Calculated properties

Compound & Symmetry & Case & Method & Remark & Result & lab value \\
\hline
rhombohedral InTlNP & R3m, no. 160 & - & DFT-LDA & doubtful & mean Fermi speed 4.129 10⁵ m/s & - \\
monoclinic PbGeO2 & Cm, no. 8 & - & HSE06@PBE & - & theoretical minimum direct energy gap 2.511 eV & - \\
ordered ReS1.5Se0.5 & - & 2D form & DFT (PBE) & - & average nearest-neighbor distance 2.421 Å; z_max − z_min of the atomic positions 3.402 Å; unit-cell edge length a 3.075 Å; lattice parameter b 5.787 Å; mean Re-site bond distance (CN = 6) 2.453 Å & - \\
BaF2 & Fm-3m & on the lattice of SrF2 & DFT (PBE) & - & theoretical electronic band gap 7.57 eV & unstrained BaF2 (fluorite, Fm-3m): band gap = 10.59 eV (low temperature) \\
Li2VNbO6 & Fm-3m & - & PET-OMat-S (machine-learned potential) & - & volume per atom 11.5 Å3/atom & - \\
rhombohedral ordered Sn0.3Ge0.6Si0.1 & R3m, no. 160 & +1% (0001) biaxial strain & DFT (PBEsol) & - & unit-cell edge length a 4.230 Å; lattice constant c 51.03 Å; ρ 5.166 g/cm³; average nearest-neighbor distance 2.526 Å; shortest Si nearest-neighbour distance 2.405 Å; maximum first-shell Si–neighbour separation r_max 2.592 Å & - \\
ZnO & P42/mnm & - & DFT (PBE) & doubtful & low-frequency dielectric constant 10.5 & ZnO (P63mc): static permittivity = 8.2 (infrared value, clamped) \\
2H-WSe2 & - & +3% (0001) biaxial strain, out-of-plane dimension fixed & DFT-LDA & without LO-TO splitting & top zone-centre optical mode 301 1/cm & unstrained WSe2 (P63/mmc): highest zone-centre phonon = 310 cm⁻¹ (resonant Raman scattering) \\
rhombohedral AlBi2ScO6 & R3, no. 146 & +2% (0001) biaxial strain & AM05 & - & harmonic mean of the directional hole effective masses 2.442 m0 & - \\
cubic ZnLiN & P-43m, no. 215 & - & PET-OMat-S (machine-learned potential) & - & bulk modulus B 99 GPa & - \\
tetragonal MnTiSr2O6 & P4/mmm, no. 123 & P4/mmm ordering, 67% unlike pairs & MACE-MPA-0 (machine-learned potential) & - & energy relative to the Fm-3m ordering 15.20 meV/atom & - \\
Cd5Se2Te3 & R3m & - & PET-OMat-S (machine-learned potential) & - & ΔEf -0.51 eV per atom & - \\
monoclinic ordered Si0.5Ge0.5 & Cm, no. 8 & +0.8% (010) biaxial strain & DFT (PBE) & - & maximum first-shell Si–neighbour separation r_max 2.448 Å; εzz (z normal to the (010) plane) -0.339 % & - \\
HfZrO4 & P-4m2 & - & PET-OMat-S (machine-learned potential) & without LO-TO splitting & top zone-centre optical mode 640 1/cm & - \\
monoclinic GaInSTe & Pm, no. 6 & +2.4% (001) biaxial strain & DFT (PBE) & - & E_strained − E_unstrained 3.697 meV/atom; mean biaxial stress (tension positive) 0.882 GPa & - \\
MoCrB8 & C2/m & -0.8% uniaxial strain along [010] & PET-OMat-S (machine-learned potential) & - & volume per atom 8.0 Å3/atom & - \\
Co3Cu2 & C2/m & +0.8% biaxial strain in the (100) plane & DFT (PBEsol) & - & net magnetic moment μ 0.97 Bohr magnetons per atom & - \\
rhombohedral TiSiC2 & R3m, no. 160 & - & BLYP & - & ΔEf -0.24 eV per atom & - \\
trigonal Re7V3 & P3m1, no. 156 & - & MACE-MPA-0 (machine-learned potential) & - & minimum optical phonon frequency ω_min at the Γ point (imaginary modes negative) -129.4 1/cm & - \\
monoclinic NiOs3Sb3As5 & Pm, no. 6 & -1% (001) biaxial strain & rev-vdW-DF2 & doubtful & density of states within about 0.4 eV of the Fermi energy 0.269 states/eV per atom & - \\
EuMg2Bi2 & P-3m1 & +0.8% biaxial strain in the (0001) plane & DFT (PBEsol) & - & εzz (z normal to the (0001) plane) -0.595 % & - \\
c-BP & - & -1.5% (111) biaxial strain & GW (G0W0 from PBE) & - & theoretical electronic band gap 1.79 eV & unstrained BP (F-43m): band gap = 2.0 eV (300 K) \\
monoclinic ordered Ge0.75Si0.25 & Cm, no. 8 & - & DFT (PBEsol) & - & unit-cell edge length a 17.30 Å; lattice parameter b 3.975 Å; lattice constant c 7.949 Å; ρ 4.606 g/cm³; average nearest-neighbor distance 2.417 Å; conventional unit cell angle β 103.3 deg & - \\
monoclinic Mo2HfN3 & C2/m, no. 12 & C2/m ordering, 50% unlike pairs & DFT (PBEsol) & - & ΔEf -0.92 eV per atom & - \\